DFT results

At the DFT-r2SCAN level, Ni₄MgCa₂P₃ (P-4m2) shows an interband ε2 (0.5 eV) of 52, an interband ε2 (0.75 eV) of 30, an interband ε2 (1 eV) of 23, an interband ε2 (1.25 eV) of 17, an interband ε2 (1.5 eV) of 15 and an interband ε2 (2 eV) of 12. At the DFT-r2SCAN level, Na₆SbO₅I (F-43m) shows a calculated band gap of 1.97 eV. At the DFT-r2SCAN level, NpNa₅O₆ (C2/m) shows an electrons per atom (filled shells, Np 6d) of 1.8, a band centre from the valence band top (filled shells, Np 6d) of -2.95 eV, an electrons per atom (filled shells, Np 5f) of 3.5, a band centre from the valence band top (filled shells, Np 5f) of -1.74 eV, an electrons per atom (filled shells, O 2p) of 4.8 and a band centre from the valence band top (filled shells, O 2p) of -1.60 eV. At the DFT-r2SCAN level, In₄Pd₂YBa (Amm2) shows a wavelength (dip in reflectance) of 670 nm and a reflectance (dip in reflectance) of 53 %. At the DFT-r2SCAN level, Sc8AgGa2 (C2/m) shows an elastic constant (C46) of 1.0 GPa. At the DFT-r2SCAN level, Al₃CoZr₂ (P6₃/mmc) shows a plasma frequency of 2.77 eV, a rms Fermi velocity of 3.54 ×10⁵ m/s, a resistivity times mean free path of 24.0 ×10⁻¹⁶ Ω m², a lowest plasma frequency of 2.56 eV, a highest plasma frequency of 3.14 eV and a resistivity times mean free path along best axis of 20.8 ×10⁻¹⁶ Ω m². At the DFT-r2SCAN level, Ca2Ni4GeSi3 (P-4m2) shows a shear modulus of 55.8 GPa, a Young's modulus of 144 GPa, a Poisson ratio of 0.29, a density of 5.15 g/cm³, a hydrostatic bulk modulus of 117 GPa and a universal anisotropy index of 0.44. At the DFT-r2SCAN level, B2 ScPt (Pm-3m) shows a formation energy of -1.30 eV/atom. In the lab, it shows a formation enthalpy of -209.6 kJ/mol.